DFT (PBEsol) gives YTiO3 (R3c, No. 161) a magnetic moment of 0.20 μB per atom. As measured, YTiO3 (Pnma) has a saturation moment per atom of 0.166 μB (single crystal).

DFT (PBEsol) gives Ti4CuNiAl6 (P-3m1, No. 164) a magnetic moment of 0.17 μB per atom.

DFT (r2SCAN) gives Ti2NbCo4Ag (P2/m, No. 10) (remark: doubtful) a magnetic moment of 0.31 μB per atom.

hybrid DFT (HSE06) gives the (100) face of TiVO4 (Pmma, No. 51) (film thickness 7.6 Å) a magnetic moment of 0.17 μB per atom.

DFT-LDA gives the (0001) face of cobalt (R-3m, No. 166) (film thickness 6.7 Å) a magnetic moment of 1.69 μB per atom.

DFT-LDA predicts that the (100) surface of YFe2BSi (I4mm) (7.4 Å film) has a magnetic moment of 0.62 μB per atom.

MVS predicts that Ni8Sb (I4/mmm, No. 139) has a magnetic moment of 0.46 μB per atom.

HSEsol predicts that the (101) surface of Ruddlesden-Popper Sr3Fe2O6 (I4/mmm) (7.5 Å film) (remark: not the ground state) has a magnetic moment of 0.91 μB per atom.